Simulation summary

GeSiS$_{4}$ in I$\bar{4}$, no. 82 | r2SCAN+rVV10 | shear modulus μ: 20 GPa | Young's modulus of elasticity: 49 GPa
SrRuO$_{3}$ in Pnma, no. 62 | r2SCAN meta-GGA | shear modulus μ: 78 GPa | Young's modulus of elasticity: 205 GPa [observed: shear modulus = 60.1 GPa (sound velocities), Young's modulus = 161 GPa (sound velocities)]
Nd2ScInO6 in P31m | r2SCAN+rVV10 | shear modulus μ: 63 GPa | Young's modulus of elasticity: 167 GPa
NbBeSi in P6$_{3}$/mmc, no. 194, spin-orbit: if heavy | linear response in r2SCAN | electron-phonon coupling strength: 0.40
LiInSi$_{2}$N$_{4}$ in I$\bar{4}$, no. 82 | r2SCAN meta-GGA | ε$_{∞}$ (r2SCAN): 4.70
CdGeTe$_{2}$ in Pnma, no. 62 | an independent-particle absorption spectrum (r2SCAN+rVV10, shifted to HSE06's gap) | calculated energy of the absorption threshold above the fundamental gap: 0.18 eV | optical birefringence at 589 nm: 1.268 | real part of the complex refractive index at 589 nm: 4.49
Sn$_{3}$As$_{4}$ in P$\bar{4}$3m, no. 215 | r2SCAN meta-GGA | volume: 28 A^3/atom
SrCa$_{3}$Al$_{4}$Si$_{4}$ in P$\bar{6}$m2, no. 187 | r2SCAN meta-GGA | incompressibility: 59 GPa